Relaxed structures from a DFT study of interstitial P in NbO2 (I41/a)

They can include metastable forms and reference structures, such as a clean host or a free molecule. Learned potentials proposed many of the starting structures, and made any amorphous part.

A periodic cell (Nb32O64P, charge +7), relaxed in DD-RSH-CAM with forces of up to 0.15 eV/Å left:
97
Lattice="-6.8629 -6.8629 -2.9952 -6.8629 6.8629 -2.9952 0 0 -11.981" pbc="T T T"
Nb -12.015 -1.678 -16.637
O -11.943 0.395 -16.482
Nb -8.752 -2.048 -14.992
O -10.629 -1.73 -14.96
O -9.85 1.728 -14.976
O -7.226 1.657 -14.978
O -6.974 -5.111 -14.922
Nb -8.544 -4.96 -13.646
Nb -5.189 -1.759 -13.619
O -11.844 0.427 -13.601
O -5.071 -3.81 -13.467
O -8.616 -0.354 -13.462
O -5.222 0.255 -13.496
Nb -8.428 1.716 -13.521
O -5.189 3.133 -13.492
O -8.586 3.644 -13.485
Nb -12.081 -1.636 -13.354
O -8.62 -2.989 -13.265
Nb -5.129 1.697 -12.162
Nb -8.487 5.205 -12.247
O -7.095 -5.039 -11.978
O -3.813 -1.693 -11.981
O -9.929 1.738 -11.987
O -7.234 1.699 -12.047
O -3.236 1.696 -12.011
O -6.533 5.179 -12.028
Nb -5.015 -5.015 -11.882
O -10.576 -1.698 -11.919
O -6.565 -1.667 -11.944
Nb -1.911 -1.685 -11.872
Nb -8.469 -1.427 -11.921
Nb -11.787 1.772 -11.849
Nb -8.617 -4.895 -10.798
O -5.071 3.012 -10.667
O -8.595 3.868 -10.599
O -5.114 -3.715 -10.517
O -8.552 -3.057 -10.489
O -8.603 -0.258 -10.456
O -1.732 -0.156 -10.531
O -12.1 0.287 -10.517
O -5.171 0.436 -10.526
Nb -5.155 -1.456 -10.333
Nb -8.637 1.9 -10.244
P -7.243 6.448 -9.609
O -7.203 -5.714 -9.147
O -6.666 -1.641 -9.078
O -10.625 -1.648 -9.047
O -7.058 1.685 -9.005
O -10.219 1.777 -8.971
O -3.16 1.806 -9.017
O -3.658 -1.632 -8.943
Nb -5.243 2.168 -8.937
O -6.155 4.112 -8.915
Nb -8.896 4.696 -8.855
Nb -8.701 -1.723 -8.818
O -1.532 -0.188 -7.739
Nb -8.618 1.813 -7.703
O -5.311 -3.61 -7.569
O -8.63 -3.313 -7.565
Nb -5.201 -1.453 -7.648
O -8.613 -0.191 -7.521
O -11.999 0.354 -7.467
O -5.153 0.443 -7.523
Nb -5.15 5.134 -7.543
Nb -11.992 -1.69 -7.329
O -4.914 3.026 -7.275
O -8.608 3.761 -7.198
Nb -5.334 -5.079 -6.225
Nb -8.432 -1.745 -6.241
O -2.944 1.601 -6.15
Nb -11.925 1.634 -6.079
O -6.54 5.215 -6.063
O -7.305 -5.168 -6.011
O -3.857 -1.798 -6.023
O -6.549 -1.719 -5.988
O -10.498 -1.676 -5.933
O -9.919 1.692 -5.917
O -7.139 1.682 -5.888
Nb -4.927 1.666 -5.739
Nb -8.474 5.189 -5.719
O -8.606 -3.079 -4.663
Nb -8.497 1.461 -4.65
O -8.553 -0.396 -4.476
O -5.162 0.099 -4.485
O -5.09 3.261 -4.519
O -8.52 3.785 -4.466
O -5.142 -3.818 -4.447
O -1.929 -0.398 -4.368
Nb -2.066 1.524 -4.384
Nb -5.205 -1.812 -4.3
Nb -8.515 -5.001 -4.248
Nb -4.988 1.684 -3.179
O -3.682 -1.765 -2.953
O -6.635 5.191 -2.976
O -6.717 -1.828 -2.938
O -3.08 1.674 -2.733
O -1.674 -0.265 -1.422

A periodic cell (Nb32O64P, charge +5), relaxed in DD-RSH-CAM with forces of up to 0.23 eV/Å left:
97
Lattice="-6.8629 -6.8629 -2.9952 -6.8629 6.8629 -2.9952 0 0 -11.981" pbc="T T T"
O -12.055 0.173 -16.537
O -10.583 -1.688 -14.982
O -10.24 1.579 -15.017
O -6.997 1.751 -14.98
Nb -8.878 4.466 -14.986
O -7.449 -4.074 -14.922
Nb -8.527 -1.929 -14.886
Nb -8.621 1.673 -13.739
Nb -5.079 5.017 -13.745
Nb -11.932 -1.583 -13.626
Nb -5.129 -1.542 -13.629
O -8.579 -0.412 -13.591
Nb -8.538 -5.055 -13.514
O -5.229 -3.738 -13.465
O -5.099 0.297 -13.429
O -12.051 0.366 -13.439
O -8.805 -2.982 -13.31
O -5.11 3.064 -13.301
O -8.496 3.675 -13.298
Nb -5.316 -5.212 -12.238
O -7.215 1.637 -12.132
O -3.782 -1.936 -11.986
O -6.585 -1.718 -11.97
P -0.642 -0.004 -11.975
O -9.971 1.776 -12.003
O -6.483 5.197 -11.972
O -7.297 -5.191 -11.918
O -10.748 -1.576 -11.93
O -3.147 1.82 -11.922
Nb -8.415 -1.645 -11.824
Nb -8.489 5.148 -11.795
Nb -5.239 1.681 -11.721
O -5.225 -3.873 -10.662
O -1.571 -0.478 -10.702
O -8.649 -3.167 -10.569
Nb -12.024 -1.538 -10.527
O -8.586 -0.154 -10.454
O -5.127 0.09 -10.471
Nb -8.147 1.74 -10.451
O -8.436 3.765 -10.484
O -12.042 0.384 -10.403
O -5.132 3.321 -10.436
Nb -5.16 -1.884 -10.243
Nb -5.153 1.699 -9.193
Nb -8.663 -1.709 -9.116
O -3.499 -1.749 -9.064
O -7.126 -5.074 -8.973
Nb -4.964 -4.912 -9.016
O -10.633 -1.716 -9.048
O -3.108 1.632 -9.016
O -6.706 -1.805 -8.918
O -9.834 1.735 -8.929
O -6.485 5.212 -8.92
O -7.198 1.707 -8.786
Nb -8.652 -4.991 -7.69
Nb -5.097 -1.887 -7.682
O -8.562 -0.327 -7.492
O -1.639 -0.321 -7.484
O -12.003 0.248 -7.517
O -5.144 0.217 -7.527
O -5.191 3.13 -7.456
O -8.522 3.686 -7.472
O -8.601 -3.045 -7.435
Nb -8.843 1.679 -7.406
O -5.115 -3.875 -7.308
Nb -1.78 1.738 -7.325
Nb -5.326 1.654 -6.288
Nb -8.465 5.16 -6.206
O -10.432 -1.692 -6.071
O -7.314 -5.124 -6.023
O -6.488 -1.73 -6.006
O -3.669 -1.737 -6.027
Nb -8.394 -1.568 -6.018
O -7.213 1.605 -5.96
O -9.985 1.652 -5.974
O -3.285 1.66 -5.991
O -6.534 5.184 -5.99
Nb -5.442 -5.168 -5.776
Nb -1.79 -1.677 -5.842
O -5.109 3.015 -4.703
O -8.554 3.67 -4.689
O -8.697 -2.937 -4.588
O -5.166 -3.736 -4.526
O -8.53 -0.426 -4.459
O -1.712 -0.172 -4.465
O -5.108 0.335 -4.532
Nb -5.068 -1.527 -4.373
Nb -8.554 -5.012 -4.341
Nb -8.599 1.688 -4.286
Nb -5.102 4.997 -4.326
O -6.598 -1.628 -3.057
Nb -5.702 -5.178 -3
Nb -5.046 2.072 -2.995
O -6.776 5.324 -3.034
O -3.584 -1.673 -2.903
O -3.14 1.772 -2.926
O -1.604 -0.379 -1.248

A periodic cell (Nb32O64P, charge +3), relaxed in DD-RSH-CAM with forces of up to 0.21 eV/Å left:
97
Lattice="-6.8629 -6.8629 -2.9952 -6.8629 6.8629 -2.9952 0 0 -11.981" pbc="T T T"
O -11.995 0.178 -16.536
O -10.612 -1.654 -14.996
O -10.225 1.621 -15.012
O -6.995 1.82 -14.999
Nb -8.934 4.552 -14.993
O -7.367 -4.189 -14.937
Nb -8.727 -1.69 -14.76
Nb -5.194 -1.527 -13.661
Nb -8.61 1.804 -13.745
Nb -5.079 5.011 -13.689
Nb -8.508 -5.102 -13.549
O -5.208 -3.772 -13.479
O -8.594 -0.187 -13.471
O -5.126 0.324 -13.462
O -8.766 -3.125 -13.376
O -12.074 0.385 -13.429
Nb -12.04 -1.562 -13.334
O -5.083 3.052 -13.285
O -8.524 3.729 -13.315
Nb -5.303 -5.22 -12.24
Nb -8.446 -1.651 -12.11
O -7.196 1.661 -12.137
O -6.511 5.188 -12.053
O -3.837 -1.916 -12.006
O -6.571 -1.735 -11.97
P -0.634 -0.032 -12.002
O -9.96 1.78 -11.979
O -7.28 -5.167 -11.921
O -10.529 -1.6 -11.907
O -3.133 1.752 -11.942
Nb -8.414 5.121 -11.752
Nb -5.227 1.682 -11.707
O -1.604 -0.491 -10.762
O -5.199 -3.874 -10.661
Nb -12.001 -1.562 -10.62
O -5.109 0.086 -10.452
Nb -8.147 1.642 -10.466
O -5.164 3.313 -10.468
O -8.466 3.607 -10.452
O -8.616 -3.057 -10.45
O -8.52 -0.289 -10.394
O -12.034 0.368 -10.432
Nb -8.637 -5.068 -10.344
Nb -5.146 -1.893 -10.229
Nb -5.139 1.697 -9.179
O -3.485 -1.742 -9.067
O -7.12 -5.062 -8.968
Nb -4.951 -4.886 -8.998
O -10.597 -1.715 -8.999
Nb -8.686 -1.731 -9.009
O -3.108 1.681 -9.007
O -6.682 -1.806 -8.931
O -9.841 1.667 -8.913
O -7.187 1.675 -8.777
O -6.68 5.192 -8.847
Nb -8.642 -5.048 -7.691
Nb -5.073 -1.9 -7.68
O -8.6 -3.053 -7.517
O -8.569 -0.393 -7.471
O -1.684 -0.198 -7.49
O -11.957 0.215 -7.513
O -5.126 0.219 -7.518
O -5.179 3.148 -7.462
O -8.561 3.729 -7.459
Nb -8.809 1.633 -7.42
O -5.092 -3.876 -7.276
Nb -5.315 1.653 -6.282
Nb -8.434 5.149 -6.247
O -7.303 -5.168 -6.05
O -10.4 -1.73 -6.056
Nb -1.819 -1.707 -6.142
O -6.512 -1.74 -6.04
O -9.944 1.666 -5.991
O -7.207 1.655 -5.973
O -3.272 1.692 -5.993
O -3.718 -1.741 -5.949
O -6.576 5.173 -5.937
Nb -5.421 -5.202 -5.776
Nb -8.411 -1.616 -5.823
O -5.099 3.02 -4.703
O -8.595 3.744 -4.725
O -8.65 -3.01 -4.567
O -5.141 0.36 -4.557
O -5.174 -3.757 -4.534
O -8.533 -0.305 -4.48
O -1.742 -0.248 -4.474
Nb -5.126 -1.53 -4.361
Nb -8.523 -5.025 -4.349
Nb -8.594 1.795 -4.292
Nb -5.082 4.991 -4.307
O -6.659 -1.627 -3.063
Nb -5.683 -5.218 -3.022
O -3.121 1.772 -2.963
Nb -5.033 2.074 -2.991
O -6.757 5.318 -3.024
O -3.628 -1.662 -2.945
O -1.605 -0.461 -1.283

A periodic cell (Nb32O64P, charge +2, net moment 1 μB), relaxed in DD-RSH-CAM with forces of up to 0.19 eV/Å left:
97
Lattice="-6.8629 -6.8629 -2.9952 -6.8629 6.8629 -2.9952 0 0 -11.981" pbc="T T T"
O -11.992 0.174 -16.538
O -10.626 -1.653 -14.988
O -10.227 1.62 -15.013
O -6.997 1.817 -14.997
Nb -8.932 4.549 -14.995
O -7.354 -4.192 -14.931
Nb -8.734 -1.678 -14.778
Nb -5.188 -1.529 -13.662
Nb -8.609 1.805 -13.747
Nb -5.084 5.005 -13.689
Nb -8.509 -5.098 -13.547
O -5.203 -3.771 -13.481
O -8.615 -0.172 -13.471
O -5.125 0.326 -13.464
O -8.773 -3.129 -13.391
O -12.075 0.385 -13.433
Nb -12.044 -1.559 -13.335
O -5.086 3.049 -13.283
O -8.529 3.732 -13.317
Nb -5.303 -5.223 -12.243
Nb -8.44 -1.659 -12.127
O -7.197 1.681 -12.14
O -6.512 5.189 -12.054
O -3.835 -1.916 -12.005
O -6.558 -1.732 -11.995
P -0.637 -0.03 -12.003
O -9.965 1.791 -11.97
O -7.275 -5.183 -11.929
O -10.535 -1.598 -11.924
O -3.133 1.747 -11.943
Nb -5.234 1.68 -11.707
Nb -8.416 5.13 -11.744
O -1.606 -0.49 -10.765
O -5.2 -3.873 -10.667
O -8.613 -3.075 -10.564
Nb -11.996 -1.562 -10.623
O -8.513 -0.274 -10.454
O -5.112 0.077 -10.458
Nb -8.162 1.609 -10.469
O -5.175 3.306 -10.47
O -8.469 3.624 -10.454
O -12.029 0.366 -10.428
Nb -8.637 -5.005 -10.346
Nb -5.149 -1.898 -10.229
Nb -5.145 1.691 -9.182
O -3.489 -1.741 -9.063
O -7.112 -5.063 -8.97
Nb -4.957 -4.882 -8.997
O -10.603 -1.738 -8.998
Nb -8.689 -1.747 -8.96
O -3.119 1.671 -9.02
O -6.69 -1.822 -8.927
O -9.849 1.668 -8.918
O -7.196 1.682 -8.777
O -6.677 5.2 -8.85
Nb -8.638 -5.035 -7.695
Nb -5.073 -1.906 -7.683
O -1.687 -0.189 -7.498
O -11.953 0.208 -7.509
O -5.138 0.214 -7.521
O -5.179 3.148 -7.47
O -8.556 3.742 -7.463
O -8.568 -3.109 -7.374
O -8.561 -0.334 -7.413
Nb -8.814 1.629 -7.42
O -5.1 -3.876 -7.27
Nb -5.312 1.654 -6.287
Nb -8.429 5.148 -6.25
O -10.406 -1.733 -6.05
Nb -1.818 -1.693 -6.148
O -7.293 -5.186 -6.037
O -6.498 -1.741 -6.027
O -3.718 -1.735 -5.953
O -9.956 1.691 -5.986
O -7.198 1.672 -5.97
O -3.274 1.687 -5.997
Nb -8.405 -1.64 -5.86
O -6.568 5.169 -5.935
Nb -5.416 -5.206 -5.771
O -5.096 3.015 -4.704
O -8.587 3.739 -4.723
O -5.138 0.363 -4.55
O -5.169 -3.754 -4.531
O -8.659 -3.003 -4.532
O -8.534 -0.308 -4.482
O -1.736 -0.243 -4.46
Nb -5.121 -1.53 -4.359
Nb -8.519 -5.012 -4.346
Nb -8.595 1.777 -4.297
Nb -5.085 4.983 -4.305
O -6.652 -1.625 -3.056
Nb -5.67 -5.219 -3.02
Nb -5.029 2.065 -2.99
O -6.76 5.317 -3.023
O -3.619 -1.663 -2.944
O -3.128 1.766 -2.947
O -1.602 -0.46 -1.282
